DFT results

crystal, space group, system, method, calculated band gap [eV], experimental value
Ti4TaAl5, "P2/m, No. 10", "(110) face, 7.7 Å thick film", HSE, 0.00, -
Zr6PtPd, "I4/mmm, No. 139", "(100) face, 4.7 Å thick film", r²SCAN+D3(BJ)-ATM, 0.00, -
neptunium(IV) oxide, "Fm-3m, No. 225", -, HISS, 4.04, "NpO2 (Fm-3m): optical gap 2.85 eV (give or take 0.1, at room temperature, by optical absorption, on an epitaxial film)"
TiNi2Cu, "Pmmn, No. 59", "(100) face, 4.2 Å thick film", HSE, 0.00, -